Computed values

When SnGe7 (R3) is calculated with r2SCAN (remark: metallic, and in good metals electrons carry most of the heat; the lattice part leaves out scattering by electrons, so may be too high), the lowest optical phonon at the zone centre (negative if imaginary) is 71.43 cm⁻¹, the mean lattice thermal conductivity at 300 K is 5.495 W/(m K), the lattice thermal conductivity across the c axis at 300 K is 5.815 W/(m K), the lattice thermal conductivity along the c axis at 300 K is 4.854 W/(m K) and the mean lattice thermal conductivity at 300 K with a single isotope of each element is 5.684 W/(m K). Measurements on Ge0.875Sn0.125 (alloy, Fd-3m) find a thermal conductivity of 5.2 W/(m K) (film, 700 nm, 295 K, Raman thermometry).
We ran HSE06 on Sc2Co3Ga (R-3m) (-1% uniaxial strain along [1-100]) and found that its lowest optical phonon at the zone centre (negative if imaginary) is 91.67 cm⁻¹.